Computed values

[DFT (r2SCAN)] BaWF6 [No. 225], -2% uniaxial strain parallel to [001]: mean atomic volume = 23 A^3/atom
[hybrid DFT (HSE06)] RbMgInCl6 [P312], on the lattice of RbMgBiCl6: computed band gap = 5.1 eV
[DFT (LDA)] SrZnCdF6 [No. 149], ε_biax = +2% in the (0001) plane: elastic strain energy = 2.800 meV/atom, average of the two in-plane principal stresses (tension taken as positive) = 1.593 GPa
[DFT (PBEsol)] ZnCd2 [No. 225]: lowest zone-center optical phonon frequency (negative if imaginary) = 99.82 cm^-1, EPC constant λ = 0.385, electron mean free path at 300 K = 17.23 nm
[hybrid DFT (HSE06)] RbO4Cl [No. 121]: computed lowest direct bandgap = 7.682 eV
[BEEF-vdW] LaGaOTe2 [No. 29], at the lattice parameters of LaGaOSe2 (remark: doubtful: the gap is so narrow that the bands may be crossed or inverted): computed band gap = 0.0 eV
[hybrid DFT (HSE06)] KSrI3 [Cmcm], at 2 GPa: computed lowest direct bandgap = 4.857 eV
[DFT (r2SCAN)] pyrochlore Lu2V2O7, -1.2% uniaxial strain parallel to [110] (remark: without LO-TO splitting): highest optical phonon frequency at Γ = 764 cm^-1
[DFT (r2SCAN)] Ni5Ge [Cmmm] (remark: without LO-TO splitting): highest optical phonon frequency at Γ = 290 cm^-1
[r2SCAN+rVV10] YFeC [No. 129]: mean atomic volume = 15 A^3/atom
[DFT (PBEsol)] BaAu2SnS2Se2 [No. 5]: lowest zone-center optical phonon frequency (negative if imaginary) = 34.07 cm^-1
[DFT (r2SCAN)] Ba2ScBiO6 [No. 148], ε_biax = -2% in the (0001) plane: mean atomic volume = 14 A^3/atom
[DFT (LDA)] SrF2 [No. 189]: mean atomic volume = 14 A^3/atom; vs measured: SrF2 (Fm-3m): volume 16.26 Å³/atom (diffraction)
[PET-OMat-S (machine-learned potential)] CaLaAgSeTe2 [No. 63]: bulk modulus B0 = 41 GPa
[DFT (r2SCAN)] TiWCrC3 [No. 156]: volumetric mass density = 8.986 g/cc, mean NN distance = 2.131 Å, a = 3.046 Å, unit-cell parameter c = 7.353 Å, mean distance between the chromium site and the 6 closest atoms = 2.114 Å
[DFT (r2SCAN)] MgCd2Se3 [No. 164], at the lattice parameters of MgCd2S3: computed lowest direct bandgap = 1.474 eV